At the r²SCAN-L level, CdHgZn4Se6 in P3m1, trigonal shows a volume of 25.1 Å³/atom.
According to PBEsol, Sr2CuSi in Amm2 (remark: without LO-TO splitting) has a top optical phonon of 315 cm-1.
At the vdW-DF2 level, MoF2Cl2 in P2/c, monoclinic (at 4.5 GPa) (remark: doubtful: the gap is so narrow that the bands may be crossed or inverted) shows a calculated band gap of 0.07 eV.
At the r²SCAN level, RhGa3 in Pm-3m, cubic shows an energy of formation of -0.14 eV/atom. Measurements on RhGa3 (P42/mnm) find a formation enthalpy of -179.6 kJ/mol (powder, high-temperature direct synthesis calorimetry).
At the PBEsol level, KTlBa2Br6 in R3, rhombohedral shows a volume of 41.1 Å³/atom.
At the LDA level, Pt2CuGa in P4/mmm, tetragonal shows a density of states within about 0.2 eV of the Fermi level of 0.197 states/eV per atom and a mean Fermi velocity of 5.586 10⁵ m/s.
According to PET-OMat-S (machine-learned potential), HfTiMoCu in P4mm (on the lattice of HfTiMoPd) has a lowest optical phonon at the zone centre (negative if imaginary) of 87.94 cm⁻¹.
At the HSE06 level, CoAgSn4 in P4/mmm, tetragonal (remark: without LO-TO splitting) shows a top optical phonon of 179 cm-1.